First-principles data

MoPtAu (Cmmm, No. 65)
functional: BEEF-vdW
cell volume per atom: 16.5 Å³ per atom

Ti2Nb3Ru5 (P4/mmm), +3% shear strain between [001] and [110]
functional: TM
average DOS within approximately ±0.2 eV of the Fermi level: 0.909 states/eV per atom

Li2LaRuO6 (Fm-3m, No. 225)
functional: DFT (PBEsol)
cell volume per atom: 14.6 Å³ per atom

C28H15N5 (P-1), at 2 GPa
functional: rVV10
cell volume per atom: 9.2 Å³ per atom
measured: C28H15N5 (P-1) at ambient pressure: volume = 10.91 Å³/atom (293 K, diffraction)

Pb3Be4S3Te4 (R3m, No. 160)
functional: PET-OMat-S (machine-learned potential)
cell volume per atom: 26.7 Å³ per atom

TaW4Ru4 (I4/mmm)
functional: HISS
average DOS within approximately ±0.2 eV of the Fermi level: 0.409 states/eV per atom

V2GaC (P63/mmc), +1% biaxial strain in the (0001) plane
functional: HSE06 hybrid DFT
computed band gap E_g: 0.00 eV

ZrCo2Sb2 (P-3m1), at 1.5 GPa
functional: AM05
average DOS within approximately ±0.2 eV of the Fermi level: 0.824 states/eV per atom

MoTi4N5 (I4/mmm, No. 139)
functional: SevenNet-0 (machine-learned potential)
VRH shear modulus G: 105.4 GPa
Young's modulus (Voigt–Reuss–Hill average): 280.4 GPa
elastic constant C11: 413.6 GPa
elastic constant C12: 276.5 GPa
elastic constant C13: 130.0 GPa
elastic constant C33: 575.4 GPa

V5Al (C2/m, No. 12), using the Cr5Al cell parameters
functional: HSE06 hybrid DFT
computed band gap E_g: 0.00 eV

Cs2TlBiCl6 (Fm-3m, No. 225)
functional: HSE06 hybrid DFT
cell volume per atom: 38.2 Å³ per atom

Sc2S2Te (Immm, No. 71)
functional: rev-vdW-DF2
electron effective mass m*: 0.53 m_0

BaBiF6 (R-3m), at 2 GPa
functional: M11-L
average DOS within approximately ±0.2 eV of the Fermi level: 0.481 states/eV per atom

Fe3Zn (R-3m, No. 166)
functional: DFT (PBEsol)
cell volume per atom: 10.9 Å³ per atom

ZrNbGe (I4/mmm, No. 139)
functional: r2SCAN meta-GGA
average DOS within approximately ±0.2 eV of the Fermi level: 0.458 states/eV per atom

Zn3SbI3 (Pm, No. 6)
functional: optB88-vdW
E_form: -0.61 eV/atom

ordered CdPbSe0.5Te1.5 (Amm2, No. 38)
functional: r2SCAN meta-GGA
lowest photon energy hν with α ≥ 10 μm⁻¹: 1.976 eV
reflectivity at 589 nm: 34.16 %
real refractive index (589 nm): 3.639
extinction coefficient at 589 nm: 0.766
real refractive index (193 nm): 1.143
extinction coefficient at 193 nm: 1.660

ordered MgHf0.5Zr0.5IrGa (P-4m2, No. 115)
functional: DFT (PBEsol)
E_form: -0.49 eV/atom

Hf3NbRu3Co (Amm2, No. 38)
functional: DFT (PBEsol)
cell volume per atom: 15.9 Å³ per atom

HfNbN (P4/nmm, No. 129)
functional: r2SCAN meta-GGA
bulk modulus B_0: 220 GPa

B5AlN4P2 (R3), +0.5% biaxial strain in the (0001) plane
functional: rSCAN
electron effective mass m*: 0.70 m_0

HfCo4Zn2Ge (P4/mmm, No. 123), using the HfRu4Zn2Ge cell parameters
functional: MACE-MPA-0 (machine-learned potential)
bulk modulus B_0: 75 GPa

C6H2B2Cl2Se4 (P-1, No. 2), biaxial ε_∥ = -3%, (001) plane
functional: HSE06+D3(BJ)
computed band gap E_g: 3.78 eV

BaCaGeS4 (P21/m, No. 11)
functional: DSH
computed band gap E_g: 4.17 eV